GGA-PBE gives Co1 Cu1 Ni2 (Cmmm) a N(E) within ~0.2 eV of E$_{F}$ of 1.268 states/eV per atom, a ⟨v$_{F}$⟩ of 2.340 10⁵ m/s, a spin polarisation in the vicinity of the Fermi level of -72.67 %, a maximum site-projected spin moment of 1.714 μ_B, a direction-averaged Drude plasma frequency of 5.890 eV and a bulk resistivity × MFP, directional mean of 6.685 10⁻¹⁶ Ω m².
GGA-PBE gives ordered MgSe$_{0.25}$Te$_{0.75}$ (P3m1) (biaxially strained by -0.75% in the (0001) plane) a V/N of 32.2 A^3/atom.
GGA-PBE predicts that ordered ZnS$_{0.125}$Se$_{0.5}$Te$_{0.375}$ (P3m1) has a V/N of 25.3 A^3/atom.
PET-OMat-S+D3(BJ) (machine-learned potential) predicts that α-quartz SiO2 (P3121) (-2% biaxial strain in the (0001) plane) (remark: without LO-TO splitting) has a top zone-centre optical mode of 1127 cm⁻¹. As measured, unstrained SiO2 (P3221) has a highest zone-centre phonon of 1157 cm⁻¹ (1.5 K, infrared reflectivity fit).